Computed values

formula & symmetry & case & method & remark & result & lab value \\
\hline
A-type Y$_2$O$_3$ & P$\bar{3}$m1 & Ba-for-Y substitution (BaY), 1 out of 18 & HSE06 hybrid DFT & doubtful: it includes the strain energy of another functional's geometry & substitutional energy 6.34 eV & - \\
ordered Cd$_{0.2}$Hg$_{0.4}$Zn$_{0.4}$S & R3m & Bi-for-Cd substitution (BiCd), 1 out of 4 & DFT (PBEsol) & doubtful & substitutional energy 2.13 eV & - \\
CoRe$_2$O$_8$ & P$\bar{3}$m1 & two-dimensional crystal, 1-layer slab & DFT-LDA & - & E$_{vac}$ − E$_F$ 6.75 eV & - \\
TiMo & Pmmn & (010)-oriented surface, 7.9 Å thick & r2SCAN+rVV10 & - & E$_{vac}$ − E$_F$ 3.57 eV & - \\
ordered Ga$_{0.25}$Al$_{0.75}$P$_{0.5}$Sb$_{0.5}$ & Cm & (010)-oriented surface, 6.2 Å thick & HSE06 hybrid DFT & - & ionization potential 5.65 eV & - \\
CsYMnBr$_6$ & P312 & (11$\bar{2}$0)-oriented surface, 7.0 Å thick & PBEsol+DMFT & - & largest long-lived d-shell local moment in the paramagnetic state 4.853 Bohr magnetons; largest instantaneous d-shell magnetic moment 4.867 Bohr magnetons & - \\
InS & R-3m & sheet, 1 layer & rVV10 & - & hole effective mass m$_h$* harmonically averaged over directions 3.833 m_e & - \\
orthorhombic CuGeO3 & Pmma & As substituting for O (3-fold site), 1 in 18 & HSE06+D3(BJ) & not the ground state; doubtful & calculated largest eigenvalue gap in the neighborhood of the Fermi level 1.337 eV & undoped CuGeO3 (Pmma): optical gap 3.5 eV (roughly, at an unstated temperature, from the absorption edge) \\
Sn$_2$Ge$_5$ & Cm & P-for-Ge substitution (PGe) (site 3 of 10), 1 out of 30 & HSE06 hybrid DFT & doubtful & substitutional energy 0.26 eV & - \\
ordered Sn$_{0.25}$Ge$_{0.75}$Se$_{0.75}$Te$_{0.25}$ & R3m & (11$\bar{2}$0)-oriented surface, 4.0 Å thick & HSE06 hybrid DFT & - & average distance from each atom to its closest neighbor 2.619 Å; z$_{max}$ − z$_{min}$ of the slab's atomic positions 2.126 Å; minimum interatomic distance 2.523 Å & - \\
TaRuAu & I4mm & - & HSE06 hybrid DFT & - & conduction-band effective mass 0.46 m_e & - \\
Ti3Ta2C4 & C2/m & - & r2SCAN meta-GGA & - & cell volume per atom 11.6 Å^3/atom & - \\
MoRh$_2$Cu & I4/mmm & - & r2SCAN meta-GGA & - & DOS within ~0.4 eV of E$_F$ 0.574 states/eV per atom & - \\
L12 MnNi$_3$ & - & - & DFT (PBEsol) & - & DOS within ~0.4 eV of E$_F$ 1.131 states/eV per atom; spin polarisation in the vicinity of the Fermi level 19.03 %; maximum site-projected spin moment 3.050 Bohr magnetons & ordered moment 3.18 μB (for Mn, ordered alloy, average Mn moment) \\
ordered PtS$_{0.5}$SeTe$_{0.5}$ & Cm & - & HISS & - & DOS within ~0.4 eV of E$_F$ 0.100 states/eV per atom & - \\
Bi$_2$Te$_2$Se & P2$_1$/m & (010)-oriented surface, 8.7 Å thick & HSE06 hybrid DFT & - & electron affinity 4.62 eV & - \\
RbHI$_2$ & I4/mcm & - & DFT (PBEsol) & - & cell volume per atom 36.6 Å^3/atom & - \\
CaMg$_3$Zn & P2$_1$/m & - & MACE-MPA-0 (machine-learned potential) & without LO-TO splitting & highest phonon wavenumber at q = 0 (without LO–TO splitting) 234 cm-1 & - \\
MgZn7S4Se4 & P3m1 & neutral Li interstitial, 48-atom cell & HSE06 hybrid DFT & doubtful & total spin moment per cell 0.000 Bohr magnetons; maximum site-projected spin moment 0.000 Bohr magnetons & - \\
LaIr$_6$Sn$_4$ & P$\bar{6}$m2 & - & HISS & - & DOS within ~0.4 eV of E$_F$ 0.293 states/eV per atom & - \\
Ca2Ag2Zn & C2/m & - & HSE06 hybrid DFT & - & cell volume per atom 24.6 Å^3/atom & - \\
CaSO & Imm2 & - & LAK & doubtful: the cell and its end members may not have kept one structure & E$_{mix}$ (ref. CaO$_2$ and CaS$_2$, both Immm) -87.89 meV per atom & - \\
Ta2Co & I4/mcm & Ni substituting for Ta, 1 in 16 & HSE06 hybrid DFT & - & substitutional energy 0.59 eV & - \\
Ni$_2$SnAs & Pmmn & (001)-oriented surface, 6.5 Å thick & DFT-LDA & - & E$_{vac}$ − E$_F$ 4.05 eV & - \\
B2 RhGa & - & neutral vacancy on the Rh sublattice (VRh), 32-atom host supercell & vdW-DF2 & - & DOS within ~0.4 eV of E$_F$ 0.372 states/eV per atom & - \\
Ge7S3Se2Te2 & Cm & - & r2SCAN meta-GGA & - & calculated largest eigenvalue gap in the neighborhood of the Fermi level 0.326 eV; calculated highest occupied to lowest unoccupied eigenvalue gap 0.326 eV & - \\
Sr$_5$N$_2$Se$_2$ & C2/m & - & MACE-MPA-0 (machine-learned potential) & - & E$_{form}$ -1.15 eV/atom & - \\
Hf$_8$C$_4$N$_3$ & C2/m & neutral vacancy on the Hf sublattice (VHf) (next to 2 C and 3 N), 30-atom cell, chemical potentials of the pure elements & r2SCAN meta-GGA & - & formation enthalpy 4.34 eV & - \\
La$_2$PtPd$_2$ & Immm & - & MACE-MPA-0 (machine-learned potential) & - & Hill-averaged shear modulus G$_H$ 22.58 GPa; Young's modulus (Voigt–Reuss–Hill average) 61.44 GPa; Hill-averaged Poisson ratio 0.361; polycrystalline P-wave velocity 3.263 km/s; S-wave velocity of the polycrystalline material 1.523 km/s; Debye temperature Θ$_D$ from the average sound velocity 178.5 K & - \\
ordered In$_{0.2}$Al$_{0.8}$P$_{0.2}$As$_{0.8}$ & Imm2 & neutral interstitial H atom (H$_{i}$), 50-atom host supercell & r2SCAN meta-GGA & - & maximum atomic displacement in the host lattice 0.688 Å & - \\
Mg$_2$Sc$_6$C & Fm$\bar{3}$m & - & DFT (PBEsol) & - & DOS within ~0.4 eV of E$_F$ 1.168 states/eV per atom & - \\
In$_8$Se & - & thin film exposing the (100) face, roughly 11 Å in thickness, outermost In sites occupied by Al & HISS & doubtful: this k-mesh is coarse for a metal & E$_{vac}$ − E$_F$ 4.20 eV & - \\